With DFT (LDA), we obtain for Ga2 S1 Se3 Tl2 [P3m1] a V/N of 26 Å³/atom.
Calculations on W3Ni2Al4 [C222] (at 7.5 GPa) with PET-OMat-S (machine-learned potential) yield a V/N of 14 Å³/atom.
Calculations on Mo2 Ta1 W2 [Cm] with EAM (force field) yield a lowest zone-center optical phonon frequency (negative if imaginary) of 130.0 cm^-1.
With PET-OMat-S (machine-learned potential), we obtain for Co1 Cu2 Sn1 [Pmmn] a lowest zone-center optical phonon frequency (negative if imaginary) of 66.64 cm^-1.
Measurements on Cu1 Gd1 Se3 Sr1 (Pnma) find a = 10.681, b = 4.108, c = 13.492 Å (on the paper's own axes). Calculations on Cu1 Gd1 Se3 Sr1 [Pnma] with PBE+U yield a lattice parameter a of 10.83 Å, a b-axis lattice constant of 4.128 Å and a unit-cell edge length c of 13.64 Å.
Calculations on AuCu3-type LaBi₃ with DFT (PBEsol) yield a bulk elastic modulus of 59 GPa.
Calculations on L10 AuAg [P4/mmm] (-3% uniaxial strain along [100]) with DFT (PBE) yield a V/N of 18 Å³/atom.
Calculations on Hf2 Si8 Ti3 W3 [Pmm2] with DFT (r2SCAN) (remark: doubtful: it includes the strain energy of another functional's geometry) yield a formation energy per atom of -0.3 eV atom⁻¹.
Calculations on pyrite-type PdS2 [Pa-3] with PET-MAD-S 1.6 (machine-learned potential) yield a lowest zone-center optical phonon frequency (negative if imaginary) of 86.27 cm^-1.
Calculations on SrC₂-I (uniaxially strained by +3% along [110]) with HSE06@PBE yield a theoretical bandgap of 3.0 eV.
Calculations on Cr1 Cs1 S2 [R3̄m] with DFT (PBEsol) yield a bulk elastic modulus of 60 GPa.
Calculations on ScB3N4 [Imm2] (at 3 GPa) with GFN1-xTB (tight binding) (remark: doubtful: it relaxed to a cell whose proportions differ from the given one's by over 8%) yield a V/N of 8 Å³/atom.
Calculations on TaNb5N6 [P-6m2] with SevenNet-0 (machine-learned potential) yield a bulk elastic modulus of 310 GPa.
With PET-MAD-S 1.6 (machine-learned potential), we obtain for Br1 I2 Pb1 Tl1 [P4/mmm] (pressurized to 3 GPa) a V/N of 41 Å³/atom.
With PBE+D3(BJ), we obtain for Sb3 Te6 Y1 [R3m] a mh* (harmonic average over directions) of 0.159 m0.
Calculations on C1 Mg2 Na2 S1 [P4mm] with SevenNet-l3i5 (machine-learned potential) yield a C11 of 84.90 GPa, a C12 of -5.07 GPa, a C13 of 0.88 GPa, a C33 of 42.83 GPa and a C44 of -30.65 GPa.
Calculations on S4 Ta1 Ti1 [P3̄m1] with rev-vdW-DF2 yield a V/N of 19 Å³/atom.
With DFT (LDA), we obtain for As6 Ga7 Sb1 [I4̄m2] (remark: doubtful: the gap is so narrow that the bands may be crossed or inverted) a theoretical bandgap of 0.0 eV.
Experimentally, unstrained SiO2 (phase not stated) has a band gap of 9.0 eV (300 K). Calculations on SiO2 [P1] (+1% biaxial strain in the (001) plane) with DFT (LDA) yield a theoretical bandgap of 6.7 eV.
As measured, unstrained Cr2 Mn1 O4 (spinel, Fd-3m) has a saturation moment per atom of 0.171 μB (net moment below Curie temperature, conical spiral structure). With HSEsol, we obtain for Cr2 Mn1 O4 [I4₁md] (ε_biax = +3% in the (100) plane, all other strains zero) a net magnetization of 0.0 μ_B/atom.
With DFT (PBEsol), we obtain for Al1 Cu6 Ge1 [Pmm2] (+1% biaxial strain parallel to (100)) a V/N of 12 Å³/atom.
As measured, ZnSe (P63mc) has a volume of 22.39 Å³/atom (diffraction). With PBE+D3(BJ), we obtain for wurtzite ZnSe a V/N of 23 Å³/atom.
With PBE+D3(BJ), we obtain for S1 Se3 Ta1 W1 [P3m1] (+2.25% biaxial strain parallel to (0001)) a perpendicular strain ε⊥ along the (0001) normal of -0.656 %.
With DFT (r2SCAN), we obtain for Ge1 Si1 Ta1 [F222] a formation energy per atom of -0.3 eV atom⁻¹.